Calculated properties

Compound & Space group & Case & Theory & Remark & Result & lab value \\
\hline
LuFe₆Ge₆ & P6/mmm & - & GGA-PBE & - & maximum local spin moment 1.880 Bohr magnetons & ordered moment = 1.45 μB (powder, for Fe, 295 K, neutron diffraction) \\
B2 MnPt & Pm3̄m & - & GGA-PBEsol & not the ground state & maximum local spin moment 3.798 Bohr magnetons & MnPt (P4/mmm): ordered moment = 4.3 μB (for Mn, atomically ordered) \\
Mg₂CdFeO₄ & P4/mmm & - & HSE & - & maximum local spin moment 3.439 Bohr magnetons & - \\
CeTe3 & - & sheet, +2% biaxial strain in its plane & DFT-LDA & - & maximum local spin moment 0.623 Bohr magnetons; energy relative to the unstrained structure 11.26 meV/atom; average in-plane stress σ2D (+ tensile, − compressive) 3.779 N/m & - \\
SnCoO₂ & Pmmm & - & RPBE & - & maximum local spin moment 2.129 Bohr magnetons & - \\
Eu₂PdSi₃ & P6/mmm & - & PBE+U & - & maximum local spin moment 6.710 Bohr magnetons & - \\
LiMn₃F₇ & C2/c & - & r²SCAN & - & maximum local spin moment 4.610 Bohr magnetons & - \\
ordered CsCuCl₁.₅Br₁.₅ & Cm & -0.8% [010] uniaxial strain & DFT-LDA & - & maximum local spin moment 0.000 Bohr magnetons & - \\